First-principles data

compound & symmetry & case & theory & remark & result & observed \\
\hline
potassium calcium carbonate fluoride & P-6m2 & - & r²SCAN & - & calculated band-gap energy 4.97 eV & - \\
InAsTe3 & P21/c & elements: metals & r2SCAN+rVV10 & - & energy cost of the most favourable interchange of two atoms of different species 0.10 eV & - \\
germanium & - & substitutional iridium dopant & r2SCAN, against HSE06's band edges & - & donor CTL below the CB minimum 0.68 eV; energy of the defect's acceptor level (E_VBM = 0) 0.34 eV; distance of the deepest charge transition level from the closer band edge 0.34 eV & - \\
Ta6Al7 & R-3m & - & r²SCAN & - & average formation energy E_f for a vacancy set 1.02 eV & - \\
Mg2Ga2Te5 & P-3m1 & - & HSE06+D3 & - & calculated smallest direct gap 0.97 eV; calculated E_gap with SO coupling 0.59 eV; density ρ 5.42 g/cm^3; formation energy with respect to competing phases 20 meV/atom & - \\
Ag3SbS4 & Pmn2_1 & - & r²SCAN & - & ΔE_f -0.18 eV atom⁻¹ & - \\
Nb4CoSi & P4/mcc & - & r²SCAN & - & ΔE_f -0.35 eV atom⁻¹ & - \\
PbHg8Zn7O16 & C2/m & - & r2SCANh & - & mean atomic volume 14.1 Å³ per atom & - \\
CrSnSbO6 & P4_2nm & (2 1 0) surface & r2SCAN+U & may be polar & surface energy γ 1.69 J m⁻² & - \\
NaAg7Cr8Hf8S32 & Fmm2 & - & r²SCAN & - & magnetic moment per atom 0.00 μB/atom & - \\
fluorite-type lutetium dihydride & - & - & r²SCAN & - & mean atomic volume 10.4 Å³ per atom & volume = 10.62 Å³/atom (diffraction) \\
1T-tantalum(IV) sulfide & P-3m1 & - & rev-vdW-DF2 & - & magnetic moment per atom 0.00 μB/atom & - \\